formula & space group & case & method & remark & result & lab value \\
\hline
Rb2PtC6N6 & P-31m & on the lattice of K2PtC6N6 & evGW@r2SCAN & - & calculated lowest direct bandgap 10.36 eV & - \\
monoclinic Bi3SbSeTe5 & Pm, no. 6 & biaxial ε_∥ = +1%, (001) plane & HSEsol & - & calculated lowest direct bandgap 0.445 eV & - \\
AlGa3S4Br4 & Cm & - & GW (G₀W₀@r2SCAN) & - & calculated lowest direct bandgap 4.564 eV & - \\
InGa4P4Sb & Imm2 & -1% biaxial strain in the (001) plane & r²SCAN & - & calculated lowest direct bandgap 0.473 eV & - \\
rhombohedral CoKO2 & R-3m, no. 166 & - & GGA-PBEsol & doubtful & calculated lowest direct bandgap 1.052 eV & - \\
rhombohedral Cl3H4NSn & R3, no. 146 & cell parameters taken from H4SnNBr3 & TPSSh & - & calculated lowest direct bandgap 4.186 eV & - \\
orthorhombic ordered In0.6Ga0.4P0.4As0.6 & Imm2, no. 44 & -3.6% biaxial strain parallel to (010), zero out-of-plane strain & r²SCAN & - & calculated lowest direct bandgap 0.883 eV & - \\
tetragonal AgBaFSe & P4/nmm, no. 129 & - & vdW-DF3-opt1 & - & calculated lowest direct bandgap 1.309 eV & - \\
monoclinic SSn3Te2 & Cm, no. 8 & - & N12 & doubtful: the gap is so narrow that the bands may be crossed or inverted & calculated lowest direct bandgap 0.137 eV & - \\
TlNbF8 & Amm2 & - & DSH & - & calculated lowest direct bandgap 6.910 eV; median optical transition energy 14.52 eV & - \\
orthorhombic ordered Sn0.5Ge0.5Se & Pmn21, no. 31 & - & GW (G₀W₀@PBEsol) & - & calculated lowest direct bandgap 1.220 eV & - \\
tetragonal ordered Cd0.25Zn0.75Se & I-42m, no. 121 & - & DD-RSH-CAM & - & calculated lowest direct bandgap 2.524 eV & Cd0.25Zn0.75Se (alloy, F-43m): band gap = 2.46 eV (film, 15 K, photoluminescence) \\